Simulation summary

1. rhombohedral SnGe [R-3m], +1.5% biaxial strain in the (0001) plane: DFT-PBEsol strain energy 4.096 meV atom⁻¹, avg. in-plane stress (+ = tension) 1.650 GPa
2. Al3P2Sb [P3m1], on the lattice of Ga3P2Sb: PET-OMAD-S+D3(BJ) (machine-learned potential) arithmetic mean of the Voigt and Reuss shear moduli 32.65 GPa, E_VRH 86.11 GPa, elastic constant C11 123.2 GPa, elastic constant C12 60.62 GPa, elastic constant C13 47.89 GPa, elastic constant C33 154.6 GPa
3. rhombohedral Al5P3N2 [R3m]: MACE-MPA-0 (machine-learned potential) arithmetic mean of the Voigt and Reuss shear moduli 41.08 GPa, E_VRH 109.1 GPa, elastic constant C11 145.3 GPa, elastic constant C12 69.12 GPa, elastic constant C13 75.76 GPa, elastic constant C33 245.0 GPa
4. trigonal H2CdO2 [P-3m1], -2.4% biaxial strain in the (0001) plane: PET-OMAD-S+D3(BJ) (machine-learned potential) lowest zone-centre optic mode frequency (negative when imaginary) 250.9 cm^-1
5. Nb7Co6 mu phase: DFT-PBEsol heat of formation -0.2 eV atom⁻¹
6. hexagonal K6MnTe4 [P6_3mc], spins alternating (0001) planes: DFT-PBE (remark: doubtful: it includes the strain energy of another functional's geometry) total energy relative to the ferromagnetically initialized calculation -3.03 meV per Mn atom
7. rhombohedral HgZnSSe [R3m], -2.4% uniaxial strain along [0001]: DFT-PBEsol lattice parameter along the a axis 4.068 Å, c lattice constant 19.80 Å, mass density 6.621 g cm⁻³, average nearest-neighbor distance 2.436 Å, d_min(Se–first shell) 2.415 Å, longest Se bond length in the first coordination shell 2.599 Å
8. rocksalt InP: DFT-PBE cell volume per atom 21 A^3/atom; vs expt.: InP (F-43m): volume = 25.41 Å³/atom (diffraction)
9. ZnTe: WC Voigt-Reuss-Hill Poisson ratio ν_VRH 0.294, v_L (polycrystal) 3.809 km s⁻¹, polycrystalline transverse sound velocity 2.056 km s⁻¹, θ_D from elastic constants 225.6 K; vs expt.: Poisson's ratio = 0.3, longitudinal speed of sound = 3.8 km/s (298 K), Debye temperature = 220 K (from elastic constants, from measured elastic constants)
10. rhombohedral AgZn [R-3m]: PBE+D4 density of states within about 0.2 eV of the Fermi energy 0.268 states/eV per atom, ⟨v_F⟩ 12.71 10⁵ m/s
11. monoclinic Zr6C5N [C2/m]: DFT-r2SCAN theoretical electronic band gap 0.0 eV
12. hexagonal ScGaO3 [P6_3/mmc]: PET-OMat-S (machine-learned potential) cell volume per atom 11 A^3/atom